First-principles data

orthorhombic barium iron selenide BaFe2Se3 (Pnma); DFT (r2SCAN); calculated bandgap 0.97 eV; vs expt.: band gap = 0.25 eV (single crystal, 300 K, optical conductivity onset from reflectivity)
tetragonal Bi2O2Se (I4/mmm); r2SCAN0; calculated bandgap 2.06 eV
hexagonal yttrium indium oxide YInO3 (P63cm); RPBE; calculated bandgap 2.08 eV; vs expt.: band gap = 3.8 eV (powder, diffuse reflectance edge)
stannite-type SnCdCu2Se4; HSE06, corrected for spin-orbit coupling; calculated bandgap 0.62 eV; vs expt.: band gap = 0.89 eV
calciotantite (Ta4CaO11), structure from r2SCAN relaxation; G₀W₀@r2SCAN; calculated bandgap 5.47 eV; vs expt.: band gap = 4.4 eV (powder)
cryolite-type YK3F6 (P21/c); DFT (LDA); calculated bandgap 6.70 eV
orthorhombic Ag2GeS3 (Cmc21), structure from r2SCAN relaxation; hybrid DFT (HSE06); calculated bandgap 1.65 eV; vs expt.: band gap = 1.98 eV (optical absorption edge)
B1 AgBr; r2SCANh; calculated bandgap 2.01 eV; vs expt.: band gap = 2.5 eV (powder, UV-vis diffuse reflectance)
rhombohedral BaLiB9O15 (R-3c); hybrid DFT (HSE06); calculated bandgap 7.40 eV
orthorhombic Li2GeO3 (Cmc21); SCAN; calculated bandgap 4.29 eV; vs expt.: optical gap = 6.0 eV
orthorhombic ZnSeO3 (Pbca); PBE+D3; calculated bandgap 4.06 eV
monoclinic BaKB5O9 (P21/c), structure from r2SCAN relaxation; G₀W₀@r2SCAN; calculated bandgap 8.21 eV
tetragonal CuBiOSe (P4/nmm), structure from r2SCAN relaxation; DD-RSH-CAM (remark: without spin–orbit coupling, which may invert its bands); calculated bandgap 1.26 eV; vs expt.: band gap = 0.82 eV (powder, infrared diffuse reflectance)
rhombohedral Tl3AsSe3 (R3m), r2SCAN+rVV10 optimized structure; DD-r2SCANH with spin-orbit coupling; calculated bandgap 1.07 eV; vs expt.: band gap = 1.3 eV
monoclinic yttrium molybdenum oxide Y2Mo4O15 (P21/c), structure from r2SCAN relaxation; G₀W₀@r2SCAN; calculated bandgap 5.73 eV; vs expt.: band gap = 3.5 eV (monoclinic, powder, UV-vis diffuse reflectance)
orthorhombic Pb3B3O10N (Pnma); PBE0; calculated bandgap 5.30 eV
LiH (Fm-3m), on the r2SCAN structure; hybrid DFT (HSE06); calculated bandgap 3.95 eV
chalcopyrite CuGaTe2 (I-42d); DFT (r2SCAN); calculated bandgap 0.71 eV; vs expt.: band gap = 1.23 eV (chalcopyrite)
pseudo-hollandite Cr5TlSe8; AM05; calculated bandgap 0.00 eV
C40 CrSi2 (P6222); r2SCAN0; calculated bandgap 2.31 eV; vs expt.: band gap = 0.35 eV (C40, thermal gap, resistivity and Hall effect)
YbCl2 (Pbca); HSEsol; calculated bandgap 3.39 eV
cubic Sc2O3 (Ia-3); hybrid DFT (HSE06); calculated bandgap 5.71 eV; vs expt.: band gap = 6.0 eV (approximate)
orthorhombic GaSm4SbS9 (Aea2); LAK (remark: 4f levels left out); calculated bandgap 2.79 eV; vs expt.: band gap = 2.23 eV (orthorhombic)
monoclinic SrLiBO3 (P21/c), structure from r2SCAN relaxation; G₀W₀@r2SCAN, plus r2SCAN's shift by spin-orbit coupling; calculated bandgap 7.53 eV; vs expt.: SrLiBO3 (P21/c): optical gap = 5.81 eV (powder, sol-gel phosphor host, Gd-doped samples studied, diffuse reflectance)
monteponite (CdO); r2SCANh; calculated bandgap 0.83 eV; vs expt.: optical gap = 2.2 eV
tetragonal barium manganese phosphide BaMn2P2 (I4/mmm); PBE0; calculated bandgap 1.76 eV
orthorhombic samarium bismuth tungsten oxide SmBiW2O9 (Pnma), structure from r2SCAN relaxation; LAK (remark: 4f levels left out); calculated bandgap 3.68 eV
rutile MgF2 (P42/mnm); DFT (r2SCAN); calculated bandgap 8.10 eV; vs expt.: band gap = 12.2 eV
orthorhombic ScSI (Pmmn); hybrid DFT (HSE06); calculated bandgap 2.86 eV
monoclinic tungsten chloride WCl4 (C2/m); HSE06+D3; calculated bandgap 1.12 eV
chalcopyrite GaCuSe2, structure from r2SCAN relaxation; DD-r2SCANH with spin-orbit coupling; calculated bandgap 1.20 eV; vs expt.: band gap = 1.68 eV (chalcopyrite, 300 K)
rhombohedral AsI3 (R-3), r2SCAN+rVV10 optimized structure; B3LYP (remark: it relaxed far from the starting structure); calculated bandgap 3.22 eV; vs expt.: band gap = 2.31 eV (90 K, indirect, optical absorption)